Computed values

- HfAu [P4/nmm]: vdW-DF3-opt2 volume 19 Å³/atom
- orthorhombic CdEuGeS4 [Ama2]: vdW-DF3-opt2 volume 23 Å³/atom
- triclinic niobium pentaiodide [P-1]: HSE volume 47 Å³/atom; vs measured: volume 37.95 Å³/atom (diffraction)
- Tl3AsS4 [Pnma]: HSE volume 30 Å³/atom; vs measured: volume 27.39 Å³/atom (diffraction)
- B6O [R-3m]: r2SCANh volume 7 Å³/atom; vs measured: volume 7.37 Å³/atom (diffraction)
- B2 MgLa [Pm-3m]: r2SCAN+D3 volume 31 Å³/atom; vs measured: volume 31.17 Å³/atom (diffraction)
- orthorhombic silver sulfate: HSEsol volume 13 Å³/atom; vs measured: volume 13.40 Å³/atom (diffraction)
- L12 Rh3Th: BLYP volume 19 Å³/atom; vs measured: volume 17.73 Å³/atom (diffraction)
- cubic sodium tungstate [Fd-3m]: r2SCAN+rVV10 volume 13 Å³/atom; vs measured: volume 13.59 Å³/atom (298 K, diffraction)
- magnesite (MgCO3) [R-3c]: revPBE volume 10 Å³/atom; vs measured: volume 9.32 Å³/atom (diffraction)
- Ni2HfGa [Fm-3m]: MACE-MPA-0 (a learned potential that was trained on PBE), at its own relaxed structure and not DFT's volume 14 Å³/atom; vs measured: volume 13.81 Å³/atom (diffraction)
- tetragonal intermetallic GdAg2 [I4/mmm]: B3LYP volume 23 Å³/atom; vs measured: volume 21.84 Å³/atom (diffraction)
- hexagonal lutetium cobalt boride LuCo3B2 [P6/mmm]: HSE volume 11 Å³/atom; vs measured: volume 10.77 Å³/atom (diffraction)
- tetragonal cadmium telluromolybdate [P-421m]: LAK volume 15 Å³/atom; vs measured: volume 14.07 Å³/atom (293 K, diffraction)
- CdCl2-type NiCl2 [R-3m]: optB88-vdW volume 20 Å³/atom; vs measured: volume 20.31 Å³/atom (diffraction)
- AlTa4C3 MAX phase: r2SCAN+D3 volume 13 Å³/atom; vs measured: volume 12.64 Å³/atom (293 K, diffraction)